SCAN run on NaInTe2 (space group I4/mcm, No. 140) finished: volume = 31.3 Å³ per atom [observed: volume = 31.53 Å³/atom (diffraction)]
PBE0 run on claudetite I (arsenic trioxide) finished: volume = 18.2 Å³ per atom [observed: volume = 15.30 Å³/atom (diffraction)]
r2SCAN+D4 run on ScAu (space group Pm-3m, No. 221) finished: volume = 19.2 Å³ per atom [observed: volume = 19.14 Å³/atom (diffraction)]
r2SCAN+D4 run on Na2In2SiS6 (space group Cc) finished: volume = 24.8 Å³ per atom [observed: volume = 24.43 Å³/atom (293 K, diffraction)]
PBE+U run on chromium tetraphosphide (space group C2/c, No. 15) finished: volume = 16.3 Å³ per atom
DFT (PBEsol) run on Tl2TeBr6 (space group P4/mnc, No. 128) finished: volume = 32.0 Å³ per atom [observed: volume = 33.10 Å³/atom (diffraction)]
r2SCAN0 run on ErVO4 (space group I41/amd) finished: volume = 12.7 Å³ per atom [observed: volume = 13.17 Å³/atom (diffraction)]
r2SCAN meta-GGA run on Ti2AlN (space group P6_3/mmc, No. 194) finished: volume = 13.1 Å³ per atom
vdW-DF3-opt2 run on monoclinic zirconia finished: volume = 11.8 Å³ per atom [observed: volume = 11.74 Å³/atom (diffraction)]
rVV10 run on LiSn2As2 (space group R-3m, No. 166) finished: volume = 24.8 Å³ per atom
optB86b-vdW run on RbAuI3 (space group C2/m, No. 12) finished: volume = 39.7 Å³ per atom [observed: volume = 40.85 Å³/atom (295 K, diffraction)]
rVV10 run on melilite-type strontium magnesium disilicate finished: volume = 14.1 Å³ per atom [observed: volume = 13.81 Å³/atom (293 K, diffraction)]
optB86b-vdW run on CaB6 (space group Pm-3m) finished: volume = 10.1 Å³ per atom [observed: volume = 10.21 Å³/atom (diffraction)]
MS2 run on Pd2TiIn (space group Fm-3m, No. 225) finished: volume = 16.2 Å³ per atom
r2SCAN meta-GGA run on A15 Nb3Pb finished: volume = 19.2 Å³ per atom [observed: volume = 18.30 Å³/atom (diffraction)]
BLYP run on β-cesium sulfate finished: volume = 22.6 Å³ per atom [observed: volume = 20.00 Å³/atom (diffraction)]